DFT-PBEsol run on Ti₅Si₃C (space group P6₃/mcm), Zr_Ti center (8-fold site), 1 in 20 finished: a-axis lattice constant = 7.436 angstrom, lattice constant c = 5.153 angstrom, average distance from the dopant site to its 8 nearest neighbors = 2.659 angstrom, atomic volume change ΔΩ/Ω_0 = 1.494 %
DFT-r2SCAN run on indium antimonide-I, Cd_In center, 1 in 16 finished: a-axis lattice constant = 6.546 angstrom, average distance from the dopant site to its 4 nearest neighbors = 2.808 angstrom, atomic volume change ΔΩ/Ω_0 = -0.554 %
MACE-MPA-0+D3(BJ) (machine-learned potential) run on Bi3Sb3Se4Te5 (space group Cm), sheet, 1 layer finished: cleavage energy = 0.4 J m⁻²
DFT-HSE06 run on TiO2, (001) film, about 14 Å thick finished: computed minimum direct energy gap = 4.233 eV
HSE06@PBE run on diamond cubic silicon, (1 1 1) slab, 12.6 Å film, hydrogen-capped finished: computed band gap E_g = 1.6 eV; vs measured: bulk Si (diamond structure, Fd-3m): band gap = 1.12 eV
PET-MAD-S 1.6 (machine-learned potential) run on Na₂Au₃ (space group Immm) finished: Voigt–Reuss–Hill shear modulus = 17.08 GPa, Young's modulus E in the Hill approximation = 45.56 GPa
HSE06@PBE run on CdTeMoO₆ (space group P4̄2₁m) finished: computed band gap E_g = 4.5 eV; vs measured: band gap = 3.59 eV (tetragonal)
PET-OMat-S (machine-learned potential) run on IrPd2NiGe2 (space group P-4m2) finished: Voigt–Reuss–Hill shear modulus = 41.01 GPa, Young's modulus E in the Hill approximation = 113.4 GPa, c11 = 196.8 GPa, c12 = 132.3 GPa, c13 = 130.7 GPa, c33 = 295.7 GPa
DFT (LDA) run on titanium orthosilicate (space group Cmmm), (1 0 0) slab, 9.4 Å film finished: VBM depth below vacuum = 7.8 eV
DFT-PBE run on ruthenium (space group Fm3̄m), (1 1 1) slab, 11.0 Å film finished: computed band gap E_g = 0.0 eV; vs measured: bulk Ru (hexagonal, P63/mmc): band gap = 0 eV (a metal, no gap)
HSE06@PBE run on Pb₃ZrSn₂O₉ (space group Amm2) finished: computed band gap E_g = 3.8 eV
PBE0@PBE run on α-PbO2-type GeO2 (space group Pbcn), (001) surface, 9.7 Å film finished: computed band gap E_g = 4.7 eV; vs measured: bulk GeO2 (rutile, P42/mnm): band gap = 4.68 eV (10 K, optical absorption)
DFT-PBEsol run on Au₂CuSn₃ (space group P3̄m1) finished: a-axis lattice constant = 4.265 angstrom, lattice constant c = 16.03 angstrom
DFT (LDA) run on Mn3Sn (space group P63/mmc), (0001) surface, 6.5 Å film finished: net magnetic moment μ = 1.5 μB/atom
PET-OMAD-S (machine-learned potential) run on trirutile zinc antimonate, (1 0 0) slab, 9.4 Å film finished: surface formation energy = 1.2 J m⁻²
r2SCAN+D3(BJ)-ATM run on Mg2Cd2SeTe3 (space group Pmmm), neutral Se-on-Te antisite (next to 2 Cd and 4 Mg), 32-atom cell, from the pure elements (remark: doubtful: it includes the strain energy of another functional's geometry) finished: formation energy E_f = -0.5 eV
DFT-r2SCAN run on Sc₂H₃P₃O₉ (space group P6₃/m), neutral v_H center, 34-atom cell finished: computed HOMO-LUMO gap = 2.405 eV
DFT-r2SCAN run on InAl₂P₂As (space group P3m1), neutral In_As center, 54-atom cell, from the pure elements (remark: doubtful) finished: formation energy E_f = 3.6 eV
DFT-r2SCAN run on skutterudite iridium triantimonide, Pb_Sb center, 1 in 24 finished: a-axis lattice constant = 9.346 angstrom, average distance from the dopant site to its 4 nearest neighbors = 2.850 angstrom, atomic volume change ΔΩ/Ω_0 = 0.611 %
DFT-PBEsol run on Pt2Mo-type MoNi₂ finished: a-axis lattice constant = 2.591 angstrom, lattice constant b = 3.614 angstrom, lattice constant c = 7.620 angstrom, ρ = 9.929 g/cc, ⟨d_NN⟩ = 2.521 angstrom, shortest interatomic distance d_min = 2.521 angstrom
vdW-DF-C09 run on α-tin monoxide, freestanding sheet, 2 layers finished: VBM depth below vacuum = 4.4 eV; vs measured: SnO (P4/nmm): ionisation energy = 4.65 eV (film, p-type, measured in air, photoelectron spectroscopy in air)
DFT-PBEsol run on ScGaAl₂N₄ (space group P3m1) finished: a-axis lattice constant = 3.219 angstrom, lattice constant c = 10.34 angstrom
DFT-PBEsol run on Au₆Ag (space group C2/m), (0 0 1) slab, 19.1 Å film (remark: doubtful: the k-mesh, or the interpolation on it, may be too coarse) finished: near-Fermi-level density of states (DOS, window half-width ≈ 0.2 eV) = 0.264 states/eV per atom
rVV10 run on 3R-molybdenum diselenide, freestanding sheet, 2 layers finished: computed band gap E_g = 1.1 eV; vs measured: MoSe2 (R3m): optical gap = 1.54 eV (nanostructure, 1 layer, photoluminescence)